Computed values

With HSE06@PBE, we obtain for Cs₄NaLiSb₂Cl₁₂ (I4/mmm) (-3% [001] uniaxial strain) a calculated band gap of 1.77 eV.

Calculations on 2H-MoTe2 (P63/mmc) with rev-vdW-DF2 yield a calculated band gap of 0.70 eV. When it is measured, the band gap is 0.94 eV (room-temperature photoluminescence).

With GW (G₀W₀@PBE), we obtain for LiAlS₂ (P3m1) a calculated band gap of 3.22 eV.

Calculations on calomel (HgCl) with GW (G₀W₀@PBE) yield a calculated band gap of 3.75 eV. In the lab, it shows a band gap of 3.5 eV.